| Crystal | Space group | System | Method | Result | experiment |
|---|---|---|---|---|---|
| cubic TiTaRu₂ | Fm3̄m, No. 225 | - | r2SCAN meta-GGA | cell volume per atom 15 Å3/atom | - |
| rhombohedral CdMoCl₆ | R3̄m, No. 166 | - | DFT (PBE) | N(E) within ~0.2 eV of E_F 0.662 states/eV per atom; spin polarisation in the vicinity of the Fermi level 100 %; largest atomic spin magnetic moment 1.924 μB | - |
| hexagonal CsCdBr₃ (cesium cadmium bromide) | P6₃/mmc, No. 194 | +1% uniaxial strain along [11-20] | DFT (PBE) | lattice parameter a 7.895 Å; lattice constant c 6.905 Å; volumetric mass density 4.292 g/cm^3; mean nearest-neighbour distance 3.041 Å; shortest center-to-vertex distance in the Cd coordination polyhedron 2.813 Å; d_max from Cd to its first coordination shell 2.819 Å | unstrained CsCdBr3 (P63/mmc): a = 7.675, c = 6.722 Å (X-ray diffraction); unstrained CsCdBr3 (hexagonal, P63/mmc): density = 4.77 g/cm³ |
| tetragonal CuGaSeTe | I4mm, No. 107 | - | PBEsol+D3(BJ) | N(E) within ~0.2 eV of E_F 0.446 states/eV per atom; Fermi-surface average of v_F 6.792 10⁵ m/s | - |
| monoclinic ordered Hf₀.₁₂₅Ti₀.₈₇₅Si | Pm, No. 6 | -3% biaxial strain in the (001) plane | DFT (PBEsol) | d_max from Ti to its first coordination shell 2.802 Å; ε_⊥ (normal to the (001) plane) 2.930 % | - |
| hcp Y | P63/mmc | - | DFT (PBEsol) | N(E) within ~0.2 eV of E_F 1.875 states/eV per atom; Fermi-surface average of v_F 3.007 10⁵ m/s | - |
| trigonal TaMoSe₄ | P3̄m1, No. 164 | -1.5% biaxial strain in the (0001) plane | PBE+D3(BJ) | N(E) within ~0.4 eV of E_F 0.365 states/eV per atom; E_strain 6.549 meV atom⁻¹; average in-plane normal stress (+ tensile, − compressive) -3.356 GPa | - |
| orthorhombic ZnGePAs | I2₁2₁2₁, No. 24 | - | DFT-LDA | formation energy -0.1 eV per atom | - |
| monoclinic ordered SiTe₀.₅S₁.₅ | C2, No. 5 | - | AM05 | calculated band gap 2.0 eV | - |
| rhombohedral NaNdS₂ | R3̄m, No. 166 | - | revPBE | net magnetic moment μ 0.8 μB per atom | - |
| monoclinic ordered Mg₀.₅Zn₀.₅O | C2/m, No. 12 | +1.5% biaxial strain in the (001) plane | r2SCAN meta-GGA | calculated band gap 2.8 eV | Mg0.5Zn0.5O (alloy): band gap = 4.5 eV (film) |
| tetragonal Al₂S₂Te | I4₁md, No. 109 | - | TPSS | formation energy -0.9 eV per atom | - |